Calculated properties

Task: estimate the DFT (r2SCAN) result for Al1 Ga2 Sr6 (space group Immm).
Answer: volume 38.2 Å³/atom

Q: What does DFT (r2SCAN) give for Rh1 Ta5 (space group C2/m)?
A: The volume is 17.2 Å³/atom.

Task: estimate the r2SCAN+rVV10 result for LaAu3(CN)6·3H2O (space group P63/mcm).
Answer: volume 13.7 Å³/atom
As measured, it has a volume of 14.42 Å³/atom (213 K, diffraction).

Q: What does r2SCAN+rVV10 give for Cs3 S6 Sc1 Y2 (space group C2/m)?
A: The volume is 27.6 Å³/atom.

Q: What does r2SCAN+rVV10 give for C4H17B11 (space group P21/m)?
A: The volume is 8.5 Å³/atom.
Experiment gives it a volume of 9.33 Å³/atom (293 K, diffraction).

Q: What does DFT (r2SCAN) give for Y8ZnAl2 (space group C2/m)?
A: The volume is 28.0 Å³/atom.

Task: estimate the r2SCAN+U result for Cr1 Fe1 La2 O6 (space group P21/c).
Answer: volume 12.0 Å³/atom

Q: What does DFT (r2SCAN) give for Cs2MgPd3F12 (space group R-3m)?
A: The volume is 16.8 Å³/atom.

Task: estimate the DFT (r2SCAN) result for Sc4 Se5 Y1 (space group Immm).
Answer: volume 21.1 Å³/atom

Task: estimate the r2SCAN+rVV10 result for Cd1 Cl3 Ga1 (space group Pnma).
Answer: volume 24.9 Å³/atom

Task: estimate the r2SCAN+U result for Ca2 O6 Sc1 U1 (space group P21/c).
Answer: volume 13.3 Å³/atom

Task: estimate the r2SCAN+rVV10 result for LaBiS3 (space group P21/m).
Answer: volume 24.7 Å³/atom

Q: What does DFT (r2SCAN) give for Au1 Ca5 Rh2 (space group I4/mcm)?
A: The volume is 25.7 Å³/atom.

Q: What does DFT (r2SCAN) give for Ir4 Ni5 (space group I4/mmm)?
A: The volume is 12.3 Å³/atom.

Q: What does DFT (r2SCAN) give for Au1 In2 Pt2 (space group P4/mbm)?
A: The volume is 18.6 Å³/atom.

Q: What does DFT (r2SCAN) give for Au5 Cu6 In1 (space group Cmmm)?
A: The volume is 14.8 Å³/atom.